Relaxed structures from a DFT study of interstitial Co in SrBi2Ta2O9 (Cmc21)

They can include metastable forms and reference structures, such as a clean host or a free molecule. Learned potentials proposed many of the starting structures, and made any amorphous part.

A periodic cell (Bi36CoO162Sr18Ta36, charge +4, atomic moments summing to 2.9 μB), relaxed in r2SCAN:
253
Lattice="12.5713 8.3291 0 12.5713 -8.3291 0 0 0 -16.6749" pbc="T T T"
Bi 17.623 -1.295 -16.306
Bi 7.563 -1.233 -16.292
Bi 5.063 1.51 -16.316
Bi 20.122 1.513 -16.292
Bi 7.559 4.259 -16.289
Bi 17.588 4.328 -16.268
O 23.02 0.098 -15.56
O 10.421 -2.673 -15.542
O 14.688 -2.718 -15.522
O 2.109 0.064 -15.503
O 14.712 2.837 -15.515
O 10.473 2.86 -15.528
O 10.836 -5.484 -15.39
O 14.291 -5.509 -15.404
O 14.304 0.044 -15.401
O 10.881 0.056 -15.385
O 10.855 5.61 -15.373
O 14.274 5.596 -15.4
O 18.866 0.076 -15.153
O 6.315 -2.703 -15.093
O 18.868 -2.716 -15.119
O 6.272 0.057 -15.096
O 6.31 2.834 -15.107
O 18.849 2.848 -15.134
O 12.569 -7.178 -14.085
O 12.578 -1.639 -14.09
O 8.626 -0.996 -14.081
O 16.541 -1.047 -14.127
O 21.177 1.728 -14.135
O 3.971 1.758 -14.09
O 12.586 3.908 -14.085
O 8.627 4.521 -14.077
O 16.533 4.533 -14.131
Sr 12.583 -4.172 -13.976
Ta 10.479 -1.373 -13.995
Ta 14.686 -1.395 -14.014
Ta 2.124 1.389 -14.006
Sr 12.584 1.382 -13.979
Ta 23.039 1.384 -14.009
Ta 10.479 4.154 -13.995
Ta 14.677 4.164 -14.004
Sr 12.591 6.942 -13.974
Bi 5.047 -1.555 -13.556
Bi 17.617 1.175 -13.559
Bi 17.607 -4.39 -13.54
Bi 7.554 -4.348 -13.544
Bi 20.172 -1.606 -13.549
Bi 7.578 1.175 -13.513
O 10.455 -2.875 -12.759
O 23.031 -0.112 -12.772
O 14.692 -2.858 -12.731
O 2.136 -0.081 -12.725
O 10.455 2.674 -12.74
O 14.694 2.695 -12.722
O 10.841 -5.629 -12.619
O 14.286 -5.613 -12.625
O 10.883 -0.068 -12.606
O 14.29 -0.058 -12.623
O 10.897 5.477 -12.614
O 14.295 5.492 -12.622
O 18.891 -2.911 -12.35
O 18.89 -0.133 -12.388
O 18.862 2.651 -12.373
O 6.308 -2.879 -12.349
O 6.272 -0.103 -12.323
O 6.323 2.677 -12.31
O 21.203 -1.794 -11.358
O 8.615 -4.563 -11.32
O 16.539 -4.538 -11.321
O 12.565 -3.955 -11.327
O 3.963 -1.813 -11.299
O 8.627 0.96 -11.339
O 16.527 0.991 -11.256
O 12.554 1.631 -11.29
O 12.592 7.178 -11.308
Sr 12.573 -6.953 -11.22
Ta 10.472 -4.186 -11.237
Ta 14.683 -4.2 -11.24
Sr 12.578 -1.42 -11.216
Ta 10.477 1.367 -11.221
Ta 14.676 1.357 -11.229
Sr 12.585 4.147 -11.213
Ta 10.481 6.911 -11.237
Ta 14.679 6.918 -11.229
Bi 17.63 -1.35 -10.862
Bi 20.149 1.533 -10.856
Bi 7.566 -1.243 -10.768
Bi 5.047 1.52 -10.767
Bi 7.561 4.283 -10.815
Bi 17.575 4.38 -10.821
O 10.485 -2.686 -9.976
O 23.048 0.081 -9.991
O 10.386 2.86 -9.953
O 14.29 -5.521 -9.852
O 14.618 -2.735 -9.947
O 2.154 0.055 -9.941
O 14.666 2.829 -9.933
O 10.878 -5.497 -9.844
O 14.239 0.038 -9.84
O 10.882 0.051 -9.828
O 10.874 5.605 -9.84
O 14.252 5.589 -9.844
O 18.855 0.054 -9.686
O 6.325 -2.751 -9.561
O 18.863 -2.751 -9.591
O 6.273 0.043 -9.554
O 6.338 2.813 -9.554
O 18.814 2.787 -9.632
O 16.518 -1.061 -8.716
O 8.614 -1.014 -8.573
O 21.192 1.76 -8.566
O 16.518 4.54 -8.579
O 12.602 -7.175 -8.531
Ta 10.467 -6.931 -8.473
Sr 12.592 -4.165 -8.464
Ta 10.463 -1.377 -8.462
Ta 14.674 -1.399 -8.471
Bi 17.452 1.184 -8.5
Ta 2.108 1.39 -8.462
O 3.969 1.779 -8.539
O 12.531 3.91 -8.521
Ta 14.681 4.188 -8.456
O 8.634 4.672 -8.464
O 12.576 -1.614 -8.45
Sr 12.575 1.383 -8.442
Ta 10.501 4.166 -8.448
Sr 12.573 6.96 -8.442
Bi 7.459 -4.437 -8.027
Bi 17.613 -4.415 -8.032
Bi 20.167 -1.705 -7.989
Bi 5.056 -1.582 -8.004
Bi 7.547 1.17 -8.001
O 10.41 -2.883 -7.214
O 14.714 -2.848 -7.162
O 2.109 -0.062 -7.153
O 23.042 -0.091 -7.213
O 10.424 2.694 -7.176
O 14.663 2.732 -7.158
O 10.878 -5.636 -7.064
O 14.303 -5.587 -7.062
O 14.402 -0.035 -7.058
O 14.255 5.516 -7.066
O 10.829 -0.056 -7.047
O 18.584 2.553 -6.967
O 10.911 5.503 -7.046
O 18.47 0.016 -6.856
O 6.295 -2.916 -6.792
O 18.827 -2.866 -6.755
O 6.27 -0.102 -6.762
O 6.322 2.671 -6.779
O 8.657 -4.658 -5.771
O 12.552 -3.927 -5.755
O 3.957 -1.785 -5.774
O 21.199 -1.789 -5.847
O 12.58 1.61 -5.773
Sr 12.604 -6.951 -5.682
O 16.576 -4.491 -5.726
Ta 14.736 -4.199 -5.68
Ta 10.567 -4.137 -5.697
Sr 12.593 -1.38 -5.665
O 8.58 1.014 -5.711
Ta 10.411 1.363 -5.667
Ta 14.56 1.407 -5.666
Ta 10.481 6.908 -5.688
Ta 14.674 6.929 -5.669
O 12.565 7.199 -5.685
Co 18.278 1.336 -5.598
Sr 12.566 4.165 -5.632
O 16.493 1.255 -5.516
Bi 17.531 -1.561 -5.214
Bi 7.569 -1.261 -5.158
Bi 5.11 1.499 -5.23
Bi 7.586 4.271 -5.173
Bi 17.549 4.428 -5.219
Bi 20.946 1.623 -5.083
O 22.889 0.177 -4.492
O 10.443 -2.671 -4.447
O 14.655 -2.719 -4.403
O 2.155 0.07 -4.38
O 18.842 2.619 -4.394
O 10.471 2.871 -4.419
O 14.565 2.871 -4.377
O 10.848 -5.502 -4.293
O 14.299 -5.518 -4.28
O 14.269 0.047 -4.283
O 10.876 0.076 -4.274
O 18.731 0.079 -4.334
O 14.295 5.603 -4.276
O 10.833 5.651 -4.25
O 18.837 -2.768 -3.999
O 6.293 -2.711 -3.996
O 6.278 0.045 -3.979
O 6.356 2.801 -3.985
O 12.557 -7.232 -3.022
O 12.56 -1.629 -2.985
O 16.536 -1.101 -3.014
O 8.622 -1.037 -3.015
O 21.249 1.812 -2.999
O 8.615 4.537 -2.985
O 16.542 4.497 -3.001
Sr 12.607 -4.138 -2.879
Ta 10.488 -1.38 -2.893
Ta 14.672 -1.384 -2.898
Ta 2.179 1.394 -2.891
O 4.003 1.729 -2.91
O 12.546 3.96 -2.941
Ta 10.492 4.158 -2.875
Ta 14.694 4.172 -2.884
Sr 12.61 6.894 -2.852
Ta 10.633 -6.955 -2.824
Sr 12.566 1.402 -2.849
Bi 17.642 -4.382 -2.406
Bi 5.069 -1.565 -2.398
Bi 7.568 1.192 -2.412
Bi 7.6 -4.321 -2.268
Bi 20.223 -1.657 -2.324
Bi 17.567 1.147 -2.34
O 10.469 -2.891 -1.669
O 23.034 -0.136 -1.674
O 14.643 -2.866 -1.62
O 2.086 -0.071 -1.603
O 10.452 2.666 -1.631
O 14.672 2.7 -1.618
O 10.923 -5.642 -1.475
O 14.246 -5.617 -1.514
O 10.857 -0.074 -1.487
O 14.285 -0.066 -1.515
O 10.862 5.467 -1.476
O 14.295 5.501 -1.493
O 18.893 -0.144 -1.259
O 18.831 2.66 -1.27
O 6.342 -2.853 -1.174
O 18.883 -2.923 -1.201
O 6.288 -0.099 -1.2
O 6.339 2.659 -1.192
O 8.636 -4.527 -0.319
O 21.201 -1.771 -0.273
O 16.533 1.004 -0.298
O 16.536 -4.544 -0.233
O 12.544 -3.922 -0.169
O 3.974 -1.754 -0.181
O 8.618 1.003 -0.18
O 12.592 1.609 -0.189
O 12.553 7.167 -0.182
Ta 10.526 -4.152 -0.093
Ta 14.701 -4.193 -0.123
Sr 12.591 -1.391 -0.084
Ta 10.461 1.361 -0.101
Ta 14.663 1.369 -0.112
Sr 12.584 4.139 -0.08
Ta 10.513 6.907 -0.09
Ta 14.702 6.913 -0.105
Sr 12.62 -6.967 -0.033

A periodic cell (Bi36CoO162Sr18Ta36, charge +5, atomic moments summing to 3.7 μB), relaxed in r2SCAN with forces of up to 0.14 eV/Å left:
253
Lattice="12.5713 8.3291 0 12.5713 -8.3291 0 0 0 -16.6749" pbc="T T T"
Bi 17.618 -1.296 -16.273
Bi 7.561 -1.228 -16.279
Bi 5.047 1.517 -16.303
Bi 20.112 1.514 -16.257
Bi 7.559 4.26 -16.281
Bi 17.58 4.336 -16.25
O 23.014 0.098 -15.558
O 10.426 -2.671 -15.53
O 14.681 -2.711 -15.525
O 2.108 0.072 -15.508
O 14.714 2.847 -15.516
O 10.482 2.858 -15.524
O 10.827 -5.482 -15.393
O 14.28 -5.502 -15.401
O 14.313 0.049 -15.398
O 10.888 0.059 -15.387
O 10.856 5.609 -15.377
O 14.275 5.602 -15.399
O 6.311 -2.694 -15.086
O 18.869 -2.717 -15.107
O 6.27 0.067 -15.087
O 18.866 0.076 -15.126
O 6.306 2.835 -15.097
O 18.841 2.855 -15.114
O 12.562 -7.176 -14.085
O 12.581 -1.63 -14.083
O 16.544 -1.054 -14.114
O 8.629 -0.991 -14.083
O 21.173 1.733 -14.126
O 3.963 1.769 -14.091
O 12.589 3.914 -14.08
O 8.627 4.52 -14.077
O 16.534 4.54 -14.129
Sr 12.578 -4.166 -13.968
Ta 10.479 -1.366 -13.993
Ta 14.683 -1.393 -14.006
Ta 2.115 1.396 -14.004
Sr 12.589 1.387 -13.973
Ta 23.038 1.39 -14.005
Ta 10.481 4.157 -13.994
Ta 14.677 4.171 -14
Sr 12.589 6.947 -13.971
Bi 17.595 -4.382 -13.533
Bi 7.545 -4.342 -13.523
Bi 20.165 -1.599 -13.536
Bi 5.042 -1.548 -13.54
Bi 7.563 1.194 -13.524
Bi 17.608 1.181 -13.528
O 23.024 -0.107 -12.767
O 10.456 -2.865 -12.75
O 14.691 -2.862 -12.732
O 2.133 -0.078 -12.728
O 10.459 2.678 -12.734
O 14.703 2.696 -12.725
O 10.84 -5.62 -12.618
O 14.279 -5.611 -12.622
O 10.885 -0.061 -12.604
O 14.3 -0.056 -12.617
O 10.893 5.481 -12.616
O 14.297 5.497 -12.618
O 18.885 -0.131 -12.362
O 6.307 -2.868 -12.333
O 18.878 -2.9 -12.336
O 6.273 -0.09 -12.317
O 6.319 2.685 -12.311
O 18.855 2.657 -12.348
O 8.613 -4.563 -11.305
O 16.536 -4.548 -11.321
O 12.566 -3.947 -11.31
O 3.964 -1.805 -11.285
O 21.202 -1.798 -11.349
O 8.626 0.966 -11.325
O 12.564 1.633 -11.284
O 12.588 7.181 -11.305
Sr 12.573 -6.95 -11.217
Ta 10.47 -4.178 -11.233
Ta 14.681 -4.195 -11.235
Sr 12.58 -1.416 -11.21
O 16.534 0.996 -11.233
Ta 10.473 1.363 -11.227
Ta 14.675 1.364 -11.222
Sr 12.587 4.15 -11.216
Ta 10.479 6.912 -11.24
Ta 14.679 6.924 -11.228
Bi 17.63 -1.347 -10.865
Bi 7.562 -1.23 -10.778
Bi 5.04 1.535 -10.768
Bi 20.138 1.547 -10.821
Bi 7.556 4.285 -10.811
Bi 17.57 4.376 -10.799
O 10.472 -2.688 -9.967
O 23.039 0.078 -9.986
O 10.388 2.859 -9.954
O 14.65 -2.726 -9.948
O 2.141 0.06 -9.938
O 14.674 2.836 -9.933
O 10.875 -5.498 -9.841
O 14.286 -5.517 -9.845
O 14.245 0.041 -9.836
O 10.883 0.053 -9.827
O 10.875 5.604 -9.841
O 14.253 5.594 -9.847
O 18.849 0.045 -9.655
O 6.327 -2.74 -9.552
O 18.863 -2.747 -9.586
O 6.334 2.816 -9.55
O 18.805 2.794 -9.589
O 6.265 0.038 -9.545
O 16.518 -1.018 -8.658
O 8.614 -1.004 -8.559
O 16.521 4.552 -8.582
O 12.592 -7.176 -8.516
Ta 10.471 -6.931 -8.482
Sr 12.586 -4.168 -8.46
O 12.579 -1.625 -8.464
Ta 10.455 -1.367 -8.463
Ta 14.658 -1.397 -8.463
Bi 17.434 1.138 -8.455
Ta 2.113 1.398 -8.46
O 3.971 1.781 -8.537
O 21.188 1.774 -8.543
O 12.536 3.915 -8.524
Ta 10.505 4.155 -8.468
Ta 14.686 4.193 -8.456
O 8.641 4.674 -8.469
Sr 12.58 6.963 -8.463
Sr 12.579 1.388 -8.44
Bi 7.447 -4.408 -8.009
Bi 17.609 -4.403 -8.021
Bi 20.164 -1.703 -8.006
Bi 5.068 -1.536 -8.048
Bi 7.546 1.187 -7.989
O 10.399 -2.878 -7.208
O 14.704 -2.85 -7.162
O 2.129 -0.06 -7.156
O 23.014 -0.088 -7.208
O 10.435 2.697 -7.176
O 14.665 2.733 -7.163
O 14.302 -5.586 -7.06
O 14.362 -0.039 -7.06
O 10.92 5.497 -7.055
O 14.262 5.518 -7.067
O 10.86 -5.648 -7.049
O 10.847 -0.056 -7.048
O 18.558 2.615 -6.887
O 6.281 -2.872 -6.796
O 18.82 -2.844 -6.758
O 6.264 -0.087 -6.763
O 18.567 0.083 -6.817
O 6.322 2.689 -6.768
O 8.65 -4.707 -5.761
O 12.537 -3.93 -5.751
O 21.199 -1.766 -5.833
O 12.589 1.615 -5.756
Sr 12.603 -6.939 -5.68
O 16.571 -4.481 -5.725
Ta 14.73 -4.196 -5.677
Ta 10.55 -4.126 -5.696
O 3.942 -1.784 -5.721
Sr 12.594 -1.377 -5.661
O 8.592 1.014 -5.733
Ta 10.425 1.367 -5.671
Ta 14.588 1.404 -5.669
Ta 10.486 6.868 -5.716
Ta 14.627 6.944 -5.669
O 12.576 7.206 -5.716
O 16.513 1.16 -5.628
Co 18.344 1.4 -5.551
Sr 12.575 4.148 -5.643
Bi 17.518 -1.519 -5.195
Bi 7.555 -1.232 -5.168
Bi 5.091 1.521 -5.205
Bi 21.153 1.496 -5.216
Bi 7.557 4.282 -5.17
Bi 17.462 4.563 -5.226
O 22.926 0.184 -4.529
O 10.435 -2.679 -4.428
O 14.657 -2.712 -4.411
O 2.122 0.079 -4.382
O 10.47 2.871 -4.416
O 14.617 2.872 -4.388
O 10.837 -5.516 -4.303
O 14.287 -5.511 -4.278
O 10.873 0.07 -4.277
O 14.283 0.054 -4.282
O 18.743 0.111 -4.321
O 18.571 2.604 -4.325
O 14.263 5.606 -4.285
O 10.852 5.651 -4.254
O 6.288 -2.695 -4.003
O 18.824 -2.739 -3.996
O 6.28 0.07 -3.978
O 6.344 2.825 -3.976
O 21.226 1.756 -3.111
O 12.537 -7.222 -3.006
O 12.574 -1.621 -2.986
O 16.539 -1.095 -3.046
O 8.619 -1.028 -3.001
O 12.558 3.944 -2.954
O 8.622 4.546 -2.987
O 16.516 4.563 -3.04
Sr 12.594 -4.133 -2.88
Ta 10.476 -1.368 -2.89
Ta 14.661 -1.385 -2.897
Ta 2.165 1.401 -2.888
Sr 12.57 1.398 -2.859
O 3.99 1.732 -2.935
Ta 10.489 4.159 -2.875
Ta 14.671 4.178 -2.886
Ta 10.607 -6.941 -2.809
Sr 12.605 6.906 -2.843
Bi 17.626 -4.368 -2.385
Bi 5.057 -1.546 -2.378
Bi 7.559 1.206 -2.397
Bi 7.583 -4.315 -2.265
Bi 20.21 -1.649 -2.306
Bi 17.546 1.141 -2.289
O 10.476 -2.874 -1.658
O 23.01 -0.139 -1.679
O 14.655 -2.869 -1.624
O 2.086 -0.07 -1.61
O 10.459 2.675 -1.626
O 14.695 2.703 -1.625
O 10.882 -5.631 -1.476
O 14.241 -5.614 -1.513
O 10.867 -0.064 -1.49
O 14.303 -0.064 -1.514
O 10.872 5.473 -1.484
O 14.283 5.503 -1.491
O 18.828 2.654 -1.265
O 6.339 -2.855 -1.182
O 18.878 -2.924 -1.193
O 6.289 -0.093 -1.187
O 18.886 -0.15 -1.234
O 6.323 2.661 -1.185
O 8.627 -4.503 -0.324
O 21.202 -1.779 -0.269
O 16.536 1.012 -0.283
O 16.529 -4.547 -0.225
O 12.538 -3.925 -0.18
O 3.968 -1.754 -0.195
O 8.621 1.011 -0.177
O 12.606 1.613 -0.195
O 12.552 7.177 -0.185
Ta 14.692 -4.188 -0.119
Ta 10.518 -4.137 -0.086
Sr 12.593 -1.388 -0.085
Ta 10.461 1.365 -0.101
Ta 14.651 1.38 -0.105
Sr 12.58 4.146 -0.077
Ta 10.509 6.908 -0.087
Ta 14.692 6.92 -0.105
Sr 12.61 -6.957 -0.03

A periodic cell (Bi36CoO162Sr18Ta36, charge -1), relaxed in r2SCAN:
253
Lattice="12.5713 8.3291 0 12.5713 -8.3291 0 0 0 -16.6749" pbc="T T T"
Bi 7.486 -1.251 -16.37
Bi 20.09 1.595 -16.399
Bi 17.591 -1.198 -16.294
Bi 5.042 1.579 -16.314
Bi 17.615 4.347 -16.325
Bi 7.552 4.365 -16.324
O 10.475 -2.697 -15.511
O 14.739 -2.674 -15.514
O 2.122 0.094 -15.512
O 23.046 0.066 -15.482
O 10.47 2.856 -15.512
O 14.678 2.877 -15.507
O 10.902 -5.501 -15.379
O 14.307 -5.488 -15.372
O 10.867 0.059 -15.39
O 14.246 0.064 -15.373
O 10.903 5.604 -15.39
O 14.277 5.619 -15.371
O 6.316 -2.701 -15.082
O 18.848 -2.68 -15.111
O 6.261 0.074 -15.122
O 18.884 0.092 -15.102
O 6.322 2.869 -15.121
O 18.845 2.867 -15.111
O 12.597 -7.178 -14.055
O 12.588 -1.637 -14.071
O 8.624 -1.009 -14.051
O 16.523 -0.974 -14.091
O 3.97 1.77 -14.09
O 21.207 1.796 -14.059
O 12.573 3.925 -14.053
O 8.63 4.566 -14.13
O 16.527 4.558 -14.075
Ta 10.466 -6.913 -14.004
Sr 12.575 -4.154 -13.982
Ta 10.462 -1.379 -14.013
Ta 14.674 -1.366 -14.002
Ta 2.118 1.4 -13.992
Sr 12.563 1.406 -13.976
Ta 10.474 4.189 -14.009
Ta 14.681 4.186 -13.994
Sr 12.567 6.963 -13.971
Bi 7.551 -4.346 -13.561
Bi 20.113 -1.545 -13.553
Bi 7.554 1.181 -13.551
Bi 17.622 1.225 -13.575
Bi 17.627 -4.347 -13.541
Bi 5.035 -1.575 -13.53
O 10.476 -2.855 -12.733
O 14.699 -2.851 -12.734
O 2.138 -0.084 -12.731
O 23.039 -0.06 -12.711
O 10.44 2.707 -12.735
O 14.699 2.702 -12.732
O 10.895 -5.599 -12.601
O 14.285 -5.606 -12.604
O 10.891 -0.051 -12.618
O 14.27 -0.048 -12.607
O 10.865 5.509 -12.608
O 14.266 5.502 -12.601
O 18.88 -0.074 -12.351
O 6.312 -2.863 -12.322
O 18.857 -2.862 -12.348
O 6.275 -0.092 -12.335
O 6.323 2.682 -12.34
O 18.85 2.695 -12.346
O 8.635 -4.539 -11.316
O 16.54 -4.547 -11.333
O 12.591 -3.924 -11.283
O 3.954 -1.774 -11.317
O 21.195 -1.757 -11.31
O 8.634 0.984 -11.334
O 16.521 0.997 -11.303
O 12.57 1.656 -11.318
O 12.578 7.191 -11.293
Sr 12.574 -6.945 -11.201
Ta 10.478 -4.174 -11.228
Ta 14.691 -4.175 -11.234
Sr 12.575 -1.401 -11.221
Ta 23.041 -1.39 -11.222
Ta 10.48 1.38 -11.24
Ta 14.676 1.376 -11.228
Sr 12.567 4.163 -11.203
Ta 14.677 6.928 -11.224
Bi 7.546 -1.211 -10.771
Bi 17.592 -1.19 -10.796
Bi 5.048 1.574 -10.768
Bi 20.118 1.583 -10.773
Bi 17.608 4.343 -10.771
Bi 7.544 4.356 -10.759
O 10.48 -2.674 -9.972
O 14.704 -2.699 -9.958
O 2.12 0.08 -9.954
O 10.463 2.856 -9.954
O 14.685 2.858 -9.952
O 23.047 0.08 -9.931
O 10.879 -5.491 -9.822
O 14.294 -5.499 -9.837
O 10.903 0.068 -9.841
O 14.237 0.067 -9.846
O 10.88 5.609 -9.832
O 14.265 5.612 -9.83
O 6.296 -2.675 -9.551
O 18.835 -2.669 -9.563
O 6.283 0.095 -9.567
O 18.866 0.11 -9.592
O 6.31 2.875 -9.562
O 18.852 2.886 -9.585
O 8.636 -0.995 -8.552
O 16.5 -0.928 -8.646
O 8.622 4.534 -8.562
O 16.522 4.568 -8.56
O 12.588 -7.17 -8.504
Sr 12.599 -4.154 -8.455
O 12.608 -1.63 -8.524
Ta 10.484 -1.356 -8.465
Ta 14.661 -1.374 -8.458
Ta 2.115 1.401 -8.454
O 3.97 1.759 -8.549
O 21.195 1.775 -8.542
O 12.577 3.931 -8.508
Ta 10.47 4.18 -8.452
Ta 14.678 4.184 -8.453
Ta 10.462 -6.918 -8.438
Sr 12.582 1.414 -8.427
Sr 12.568 6.958 -8.427
Bi 17.605 -4.371 -7.966
Bi 7.503 -4.299 -7.986
Bi 20.073 -1.575 -7.996
Bi 5.014 -1.539 -8.001
Bi 7.557 1.205 -7.977
Bi 17.536 1.167 -8.043
O 10.497 -2.826 -7.216
O 14.783 -2.839 -7.183
O 2.123 -0.072 -7.178
O 23.037 -0.064 -7.154
O 10.474 2.706 -7.172
O 14.708 2.705 -7.174
O 14.305 -5.597 -7.059
O 10.903 -0.041 -7.063
O 14.291 -0.044 -7.062
O 10.859 5.508 -7.053
O 14.285 5.498 -7.054
O 10.886 -5.599 -7.04
O 18.71 -0.226 -6.887
O 18.864 -2.919 -6.774
O 6.262 -2.836 -6.784
O 6.278 -0.097 -6.794
O 6.311 2.662 -6.775
O 18.778 2.755 -6.814
O 8.65 -4.298 -5.785
O 12.634 -3.874 -5.824
O 3.95 -1.752 -5.771
O 8.638 0.996 -5.79
O 16.534 0.978 -5.78
O 12.591 7.173 -5.76
Sr 12.606 -6.972 -5.671
O 16.55 -4.549 -5.749
Ta 14.698 -4.172 -5.67
Ta 10.581 -4.122 -5.702
O 21.189 -1.754 -5.72
Ta 10.479 1.374 -5.668
Ta 14.696 1.382 -5.666
O 12.596 1.628 -5.729
Sr 12.572 4.155 -5.654
Ta 10.459 6.93 -5.664
Ta 14.659 6.934 -5.667
Sr 12.603 -1.358 -5.634
Bi 19.878 1.516 -5.27
Bi 7.517 -1.259 -5.222
Bi 17.549 -1.285 -5.169
Bi 5.038 1.541 -5.188
Bi 7.554 4.315 -5.2
Bi 17.464 4.376 -5.228
O 10.605 -2.651 -4.407
O 14.678 -2.695 -4.398
O 2.114 0.091 -4.405
O 23.114 0.056 -4.365
O 10.473 2.86 -4.403
O 14.738 2.871 -4.401
O 10.994 -5.48 -4.252
O 14.263 -5.49 -4.275
Co 9.021 -5.421 -4.266
O 10.88 0.072 -4.261
O 14.308 0.066 -4.262
O 10.893 5.598 -4.277
O 14.273 5.612 -4.277
O 6.263 -2.736 -4.026
O 18.845 -2.725 -4.003
O 6.277 0.066 -4.01
O 6.32 2.841 -3.997
O 18.495 2.756 -3.952
O 18.813 -0.011 -3.905
O 8.626 -1.063 -3.003
O 16.537 -1.099 -2.985
O 3.973 1.764 -3.01
O 12.602 3.911 -2.961
O 8.627 4.514 -2.994
O 16.505 4.625 -2.98
O 12.625 -7.218 -2.893
Ta 10.553 -6.938 -2.875
O 12.606 -1.595 -2.919
Ta 10.471 -1.378 -2.885
Ta 14.674 -1.378 -2.87
Ta 2.119 1.401 -2.879
Sr 12.584 1.389 -2.851
Ta 10.467 4.18 -2.891
Ta 14.664 4.177 -2.875
Sr 12.574 6.938 -2.858
Sr 12.616 -4.119 -2.816
O 21.229 1.686 -2.778
Bi 7.391 -4.368 -2.66
Bi 17.603 -4.33 -2.409
Bi 4.979 -1.538 -2.367
Bi 20.065 -1.523 -2.439
Bi 7.533 1.233 -2.432
Bi 17.531 1.201 -2.393
O 10.485 -2.856 -1.61
O 14.693 -2.868 -1.618
O 2.177 -0.092 -1.625
O 23.065 -0.092 -1.585
O 10.488 2.7 -1.622
O 14.743 2.692 -1.613
O 10.937 -5.592 -1.473
O 14.308 -5.613 -1.483
O 10.873 -0.053 -1.492
O 14.33 -0.049 -1.478
O 10.878 5.493 -1.489
O 14.263 5.492 -1.479
O 18.834 -2.855 -1.224
O 18.872 -0.087 -1.185
O 6.256 -0.038 -1.218
O 18.754 2.648 -1.184
O 6.318 2.701 -1.231
O 6.264 -2.734 -1.117
O 16.545 -4.539 -0.22
O 3.94 -1.761 -0.202
O 21.197 -1.77 -0.17
O 8.622 1.044 -0.239
O 12.588 1.63 -0.187
O 12.595 7.192 -0.171
Sr 12.592 -6.94 -0.058
O 8.634 -4.574 -0.118
Ta 10.445 -4.192 -0.113
Ta 14.684 -4.168 -0.089
O 12.62 -3.913 -0.145
Sr 12.569 -1.396 -0.077
O 16.522 0.991 -0.079
Ta 10.462 1.376 -0.113
Ta 14.678 1.382 -0.083
Sr 12.569 4.152 -0.07
Ta 10.464 6.934 -0.106
Ta 14.655 6.936 -0.098
